Computed values

SnS2 [Fd-3m], +1% uniaxial strain along [110] by r²SCAN -> frequency of the lowest Γ-point optical mode (negative values denote imaginary frequencies) 63.26 cm⁻¹, orientationally averaged electronic relative permittivity εr,∞ 6.363, directionally averaged long-wavelength refractive index 2.522 [measured: unstrained SnS2 (P-3m1): electronic permittivity 7.6 (in the basal plane), refractive index 2.16 (along c)]
TiIrO4 [Cmmm], uniaxially strained by -1% along [001] by MACE-MPA-0 (machine-learned potential) -> frequency of the lowest Γ-point optical mode (negative values denote imaginary frequencies) -165.3 cm⁻¹
In5N4As [R3m] by PET-MAD-S 1.6 (machine-learned potential) -> frequency of the lowest Γ-point optical mode (negative values denote imaginary frequencies) 36.96 cm⁻¹
Sc2RuN2O2 [P-6m2] by MACE-MPA-0 (machine-learned potential) -> frequency of the lowest Γ-point optical mode (negative values denote imaginary frequencies) -109.5 cm⁻¹
fluorite-type NiSi2, sheared by +3.6% between the [001] and [110] axes by GFN1-xTB (tight binding) -> frequency of the lowest Γ-point optical mode (negative values denote imaginary frequencies) 163.2 cm⁻¹
B4NPAs2 [R3m] by GFN1-xTB (tight binding) -> frequency of the lowest Γ-point optical mode (negative values denote imaginary frequencies) 110.0 cm⁻¹
CuZnAlP2 [Pmmm] by PBE+D3(BJ) -> frequency of the lowest Γ-point optical mode (negative values denote imaginary frequencies) -119.6 cm⁻¹
Cs2SnCdCl6 [P4/mmm] by PBEsol -> frequency of the lowest Γ-point optical mode (negative values denote imaginary frequencies) 30.72 cm⁻¹